compound & space group & case & theory & remark & result & lab value \\
\hline
Ir$_2$In$_2$B & #71 & - & r2SCAN & - & lattice constant a 3.315 Å; lattice constant b 5.599 Å; lattice constant c 8.590 Å; density 13.01 g/cm³; mean distance to the nearest neighbour 2.403 Å & - \\
LaRuNAs & #129 & - & r2SCAN & - & lattice constant a 4.079 Å; lattice constant c 8.316 Å; density 7.892 g/cm³; mean distance to the nearest neighbour 2.130 Å & - \\
orthorhombic BeSiN2 & Pna21 & at 5 GPa & r2SCAN & - & lattice constant a 4.939 Å; lattice constant b 5.701 Å; lattice constant c 4.641 Å; density 3.310 g/cm³; mean distance to the nearest neighbour 1.732 Å; shortest distance from Be to its first shell of neighbours 1.746 Å & BeSiN2 (Pna21): a = 4.977, b = 5.747, c = 4.674 Å (diffraction, on the paper's own axes); BeSiN2 (Pna21) at ambient pressure: density 3.24 g/cm³ (298 K, X-ray) \\
GaAl$_2$P$_3$ & #156 & - & r2SCAN & - & lattice constant a 3.865 Å; lattice constant c 9.462 Å; density 2.939 g/cm³; mean distance to the nearest neighbour 2.365 Å; shortest distance from Al to its first shell of neighbours 2.364 Å; longest distance from Al to its first shell of neighbours 2.371 Å & - \\
Cs$_2$ZrCl$_6$ & #164 & +1.5% [1-100] uniaxial strain & HSE06 & - & lattice constant a 7.491 Å; lattice constant c 6.217 Å; density 3.163 g/cm³; mean distance to the nearest neighbour 2.745 Å; shortest distance from Zr to its first shell of neighbours 2.471 Å; longest distance from Zr to its first shell of neighbours 2.475 Å & unstrained Cs2ZrCl6 (cubic, Fm-3m): density 3.33 g/cm³ \\
Li$_2$BeSiTe$_4$ & #82 & external pressure of 6 GPa & r2SCAN & - & lattice constant a 6.017 Å; lattice constant c 10.63 Å; density 4.845 g/cm³; mean distance to the nearest neighbour 2.441 Å; shortest distance from Li to its first shell of neighbours 2.583 Å; longest distance from Li to its first shell of neighbours 2.615 Å & - \\
Ta2WRu & Fm-3m & - & r2SCAN & - & lattice constant a 6.386 Å; density 16.50 g/cm³; mean distance to the nearest neighbour 2.765 Å & - \\
Zr$_3$Se$_2$ & #139 & - & r2SCAN+D3(BJ) & - & lattice constant a 3.619 Å; lattice constant c 16.38 Å; density 6.681 g/cm³; mean distance to the nearest neighbour 2.751 Å; mean distance from Se to its 5 nearest neighbours 2.751 Å & - \\
Ge$_4$S$_2$SeTe & #8 & external pressure of 1 GPa & PBEsol & - & lattice constant a 6.934 Å; lattice constant b 3.897 Å; lattice constant c 12.87 Å; density 5.464 g/cm³; mean distance to the nearest neighbour 2.580 Å; shortest distance from S to its first shell of neighbours 2.499 Å & - \\
Sn$_2$ZrS$_3$Se$_3$ & #156 & external pressure of 2 GPa & r2SCAN+D3(BJ) & - & lattice constant a 3.707 Å; lattice constant c 17.45 Å; density 5.289 g/cm³; mean distance to the nearest neighbour 2.615 Å; mean distance from the Sn site to its 6 nearest neighbours 2.624 Å & - \\
V$_6$RhGa & #200 & - & r2SCAN & - & lattice constant a 4.746 Å; density 7.428 g/cm³; mean distance to the nearest neighbour 2.423 Å & - \\
InAl$_4$SbAs$_4$ & #160 & (11-20) in-plane biaxial strain of -1% & HSE06 & - & lattice constant a 4.120 Å; lattice constant c 50.37 Å; density 4.298 g/cm³; mean distance to the nearest neighbour 2.480 Å; shortest distance from Sb to its first shell of neighbours 2.583 Å; longest distance from Sb to its first shell of neighbours 2.640 Å & - \\
BaAu$_2$ZnIn & #22 & - & r2SCAN & doubtful: the k-mesh, or the interpolation on it, may be too coarse & lattice constant a 6.408 Å; lattice constant b 6.456 Å & - \\
inverse perovskite La$_3$InO & - & external pressure of 0.5 GPa & r2SCAN & - & lattice constant a 5.074 Å; density 6.959 g/cm³; mean distance to the nearest neighbour 2.747 Å; shortest distance from O to its first shell of neighbours 2.537 Å; longest distance from O to its first shell of neighbours 2.537 Å; change in volume -0.679 % & La3InO (Pm-3m) at ambient pressure: a = 5.19 Å (powder) \\
Ca$_2$Rh$_3$Zn & #166 & - & r2SCAN & - & lattice constant a 5.434 Å; lattice constant c 12.41 Å; density 7.133 g/cm³; mean distance to the nearest neighbour 2.738 Å; mean distance from Ca to its 16 nearest neighbours 3.149 Å & - \\
AuP & Imma & - & PBEsol & - & lattice constant a 3.247 Å; lattice constant b 9.019 Å; density 9.493 g/cm³; mean distance to the nearest neighbour 2.267 Å & - \\